Calculated properties

crystal  space group  case  experiment  functional  remark  result
Tl₄Rh₆NbTi  Cmmm, #65  -  -  vdW-DF3-opt2  -  mean density of states in a window of roughly ±0.4 eV centred on E_F 0.690 states/eV per atom
Nb₃BC₃  Imm2, #44  -  -  r2SCAN+SOC  doubtful: it includes the strain energy of another functional's geometry  heat of formation -0.25 eV atom⁻¹
Na₃ClBr₂  P3̄m1, #164  -  -  SevenNet-l3i5 (machine-learned potential)  -  elastic stiffness constant C44 11.99 GPa; Poisson's ratio (Voigt–Reuss–Hill average) 0.271; polycrystalline longitudinal sound velocity 3.538 km s⁻¹; transverse sound velocity v_t of the polycrystalline aggregate 1.982 km s⁻¹; Debye temperature (elastic) 221.7 K
TaAg₂LiSe₄  P4̄2m, #111  -  -  AM05  -  min. optical phonon freq. at Γ (imag. as negative) 41.67 1/cm
Au₃Mg₄Ge  R3̄m, #166  -  -  DFT (PBEsol)  -  atomic volume 17.6 A^3/atom
fct iron platinum  -  at 8 GPa  -  HSE06 hybrid DFT  -  calculated bandgap energy 0.00 eV
C₄H₁₆Cl₆N₂Pt  Immm, #71  -  -  HSE06+D3(BJ)  doubtful  harmonic average of the effective mass of holes over crystal directions 5.198 m₀
CsAsF₄ (cesium tetrafluoroarsenate(III))  C2, #5  -  -  PET-MAD-S 1.6 (machine-learned potential)  -  Voigt–Reuss–Hill shear modulus 3.56 GPa; E_Hill 10.01 GPa; Poisson's ratio (Voigt–Reuss–Hill average) 0.407; polycrystalline longitudinal sound velocity 2.473 km s⁻¹; transverse sound velocity v_t of the polycrystalline aggregate 0.981 km s⁻¹; Debye temperature (elastic) 119.5 K
Rh7Au2  P-31m  -  -  HSE12s  -  mean density of states in a window of roughly ±0.2 eV centred on E_F 0.896 states/eV per atom
Cd7S5Se2  C2/m  -  -  DFT (PBEsol)  -  atomic volume 20.4 A^3/atom
In₂AgAu₉  P4/mmm, #123  -  -  DFT (PBEsol)  -  mean density of states in a window of roughly ±0.4 eV centred on E_F 0.322 states/eV per atom
TlBa₂PCl₂  P6̄m2, #187  +4.5% biaxial strain parallel to (0001)  -  MS2  doubtful  harmonic average of the effective mass of holes over crystal directions 3.245 m₀
Fe₇Ti₂  Fmmm, #69  -  -  MACE-MPA-0 (machine-learned potential)  -  min. optical phonon freq. at Γ (imag. as negative) 100.7 1/cm
GeH₄ (germane)  C2/c, #15  -  -  evGW@r2SCAN  -  threshold energy for strong absorption (10 per micrometer) 5.612 eV; reflectance R at λ = 589 nm 9.571 %; index of refraction at 589 nm 1.896; 589 nm extinction coefficient 0.000; index of refraction at 193 nm 2.936; 193 nm extinction coefficient 1.838
ZnSn₂PbTe₄  Pmm2, #25  at 1 GPa  -  r2SCAN meta-GGA  -  a 4.375 Å; lattice constant b 6.290 Å; c 8.981 Å; theoretical density 6.855 g/cm³; ⟨d_NN⟩ 2.967 Å; shortest Te–X distance (X in the first shell) 2.678 Å
Cd₄HgS₃Se₂  Imm2, #44  -  -  DFT (PBEsol)  -  electron effective mass m* 0.05 m₀
ordered Ge₂.₅Si₁.₅C₃  Cm, #8  -2% biaxial strain parallel to (001)  -  r2SCAN meta-GGA  -  a 23.26 Å; lattice constant b 3.183 Å; c 4.812 Å; theoretical density 4.935 g/cm³; ⟨d_NN⟩ 1.815 Å; shortest Ge–X distance (X in the first shell) 1.955 Å
C₄H₉Cl₂F₃O₃PSeSb  P2₁/c, #14  -  -  HISS+SOC  -  calculated bandgap energy 5.00 eV
Pb₂Li₂Se₃  C2/m, #12  -  -  DFT-LDA  -  heat of formation -0.81 eV atom⁻¹
TaAuCl₆  R3̄, #148  -  -  HSE06 hybrid DFT  doubtful: it includes the strain energy of another functional's geometry  heat of formation -1.02 eV atom⁻¹
CuBSSe  Cc, #9  -0.8% biaxial strain parallel to (100)  -  DFT (PBEsol)  -  electron effective mass m* 0.42 m₀
ordered HfSe₁.₇₅Te₀.₂₅  P3m1, #156  using the Pt₄Se₇Te cell parameters  -  HSE06+D3(BJ)  -  calculated bandgap energy 0.00 eV
Cu₃Se₂  R32, #155  +2.4% biaxial strain parallel to (0001)  unstrained Cu3Se2 (P-421m): volume = 17.54 Å³/atom (diffraction)  PET-OMAD-S (machine-learned potential)  -  atomic volume 16.4 A^3/atom
W₃ReS₄Se₄  Imm2, #44  -  -  rVV10  -  heat of formation -0.57 eV atom⁻¹
beta-indium monoselenide  P6₃/mmc, #194  -  band gap = 1.28 eV  GW (G0W0 from r2SCAN)  -  calculated lowest direct band-gap energy E_dir 1.499 eV
Sc₂Te₃ (scandium(III) telluride)  Fddd, #70  +1.5% biaxial strain parallel to (100)  -  r2SCANh  -  calculated bandgap energy 0.82 eV
Pd2Al  C2/m  -  -  PET-OMat-S (machine-learned potential)  -  atomic volume 14.8 A^3/atom
Sn₃TeS₃Se₂  P3m1, #156  -  -  r2SCAN+D3(BJ)  -  theoretical density 5.332 g/cm³; ⟨d_NN⟩ 2.661 Å; a 3.779 Å; c 18.58 Å; average Sn-site bond length (6 nearest neighbors) 2.686 Å
Hf2TaPtS8  P3m1  -  -  r2SCAN meta-GGA  -  mean density of states in a window of roughly ±0.4 eV centred on E_F 0.207 states/eV per atom
Sc₄SrPbO₈  P3̄1m, #162  -  -  DFT (PBEsol)  -  electron effective mass m* 1.73 m₀
Z-phase TaCrN  P4/nmm  -  -  DFT (PBEsol)  -  atomic volume 10.9 A^3/atom
HgPb₅SSe₅  R3, #146  -  -  r2SCAN meta-GGA  -  atomic volume 34.5 A^3/atom